First-principles data

Crystal; Space group; Functional; Result; experimental value
thallium pyrovanadate; P-3m1; DFT (r2SCAN); mean atomic volume 18 Å^3/atom; volume = 18.17 Å³/atom (293 K, diffraction)
Bi4K3As3; P-3; DFT-PBE; "theoretical density 4.46 g/cm³; ΔE vs. competing phases 98 meV/atom; cohesion energy 2.38 eV per atom"; -
CsCl-type CoHf; -; DFT-PBE; magnetization M 0.5 μ_B/atom; -
GaGeTe; R-3m; r2SCAN+rVV10; theoretical bandgap 0.5 eV; -